Computed values

- CsAsH (space group C2/m): hybrid DFT (HSE06) volume per atom 30.4 Å³ per atom
- cubic perovskite NbBaO3, (111) plane strained biaxially by +1%: DFT (LDA) volume per atom 13.3 Å³ per atom [experiment: unstrained NbBaO3 (Pm-3m): volume 13.18 Å³/atom (diffraction)]
- Au5Pt (space group P2/m): MACE-MPA-0 (machine-learned potential) volume per atom 17.6 Å³ per atom
- titanite-type CaGe2O5 (space group C2/c): MACE-MPA-0 (machine-learned potential) volume per atom 11.9 Å³ per atom [experiment: CaGe2O5 (P1): volume 11.28 Å³/atom (diffraction)]